NaAlS2 (C2/c) by DFT (r2SCAN) (remark: doubtful) => hole effective mass (harmonic mean over directions) 1.718 m₀
CdIn2SnO6 (R3), uniaxially strained by +3% along [1-100] by DFT (LDA) => total energy per atom referenced to zero strain 6.061 meV/atom, uniaxial stress (tension positive) 5.148 GPa
LaMnGe (P4/nmm) by hybrid DFT (HSE06) => calculated electronic band gap 0.00 eV
NbRhAu (I4mm) by AM05 => density of states N(E) averaged over approximately EF ± 0.2 eV 0.655 states/eV per atom, average Fermi velocity 3.388 10⁵ m/s
LiAgGa2Te4 (I-4), uniaxially strained by +3.6% along [110] by Hartree-Fock => total energy per atom referenced to zero strain 4.764 meV/atom, uniaxial stress (tension positive) 1.231 GPa
InGa2AsSb2 (I-4m2) by MS-B86bl => ΔHf -0.14 eV/atom
Hf4N4SO (Cmmm) by hybrid DFT (HSE06) (remark: doubtful: it includes the strain energy of another functional's geometry) => formation energy referenced to the I4/mmm phases of Hf2N2O and Hf2N2S 71.41 meV/atom
BaSi2 (I41/amd) by PET-MAD-S 1.6 (machine-learned potential) => mean atomic volume 25.9 Å^3/atom; vs measured: BaSi2 (P-3m1): volume 25.20 Å³/atom (diffraction)
CaRhO6I (P312) by RPA@r2SCAN => ΔHf -1.28 eV/atom
MgCaAuAg (F-43m) by HISS => lowest Γ-point phonon frequency excluding acoustic modes (imaginary reported as negative) 52.97 cm-1
SnCoGe (F-43m) by DFT (PBEsol) => density of states N(E) averaged over approximately EF ± 0.2 eV 0.506 states/eV per atom, arithmetic mean of the Voigt and Reuss shear moduli 35.44 GPa, E_VRH 96.84 GPa, elastic stiffness constant C11 184.5 GPa, elastic stiffness constant C12 89.05 GPa, elastic stiffness constant C44 28.99 GPa
ZnCdTe2 (Pmc21) by DFT (r2SCAN) => calculated electronic band gap 1.40 eV
In4TeSe2S (Cm) by r2SCAN+D3(BJ) => unit-cell parameter a 17.28 angstrom, unit-cell edge length b 4.063 angstrom, lattice constant c 7.021 angstrom, density ρ 5.292 g cm⁻³, mean nearest-neighbour distance 2.628 angstrom, conventional unit-cell parameter β 98.41 degrees
Sr2Sb2O5 (C2/m) by DFT (LDA) (remark: doubtful: it relaxed to a cell whose proportions differ from the given one's by over 8%) => mean atomic volume 16.4 Å^3/atom
BaIrPdO6 (P312), -1.6% (0001) biaxial strain by DFT (r2SCAN) (remark: without LO-TO splitting) => highest Γ-point phonon frequency 701 cm-1
NiSi (P6_3/mmc) by DFT (r2SCAN) => lowest Γ-point phonon frequency excluding acoustic modes (imaginary reported as negative) 182.0 cm-1